First-principles data

hcp Co (P63/mmc)
functional: DFT (LDA)
D(E) averaged from about 0.4 eV below to about 0.4 eV above E_F: 0.907 states/eV per atom
near-E_F spin polarization: -59.46 %
largest local magnetic moment (spin contribution): 1.625 Bohr magnetons
experiment: ordered moment = 1.71 μB (powder, for Co)

monoclinic HfZrTiN₃ (C2, no. 5)
functional: DFT (LDA)
D(E) averaged from about 0.4 eV below to about 0.4 eV above E_F: 0.395 states/eV per atom